Computed values

Compound & Symmetry & Case & Theory & Result & experiment \\
\hline
Cr4Ga2Pd4Si5 & I4/mmm & - & PBE & maximum atom-resolved spin moment 2.630 Bohr magnetons & - \\
WC-type HfS & - & - & LDA & formation energy -1.88 eV per atom & - \\
KLaSn2O6 & I-42m & -1.5% biaxial strain in the (001) plane & r2SCAN & calculated band-gap energy 2.58 eV & - \\
ordered Mg0.4Hg0.6Se0.2Te0.8 & R3m & - & PBE & calculated band-gap energy 0.00 eV & - \\
dolomite-type B2O6SnSr & - & +2% isotropic strain within the (0001) plane & PBE & ε_⊥ (normal to the (0001) plane) -2.302 % & - \\
CO6Sn2 & C2 & - & r2SCAN & shear modulus (VRH average) 17.53 GPa; Young's modulus (Voigt–Reuss–Hill average) 44.20 GPa; Poisson's ratio from the Hill-averaged bulk and shear moduli 0.261; polycrystalline P-wave velocity 3.188 km s⁻¹; v_t (polycrystal) 1.814 km s⁻¹ & - \\
AgFeO2 & Cmcm & uniaxially strained by +3% along [100] & vdW-DF-C09 & net magnetic moment μ 0.00 μB per atom & - \\
AgO3Ta & R-3c & - & vdW-DF & volume per atom 12.8 Å³ per atom & AgO3Ta (R3c): volume 12.10 Å³/atom (diffraction) \\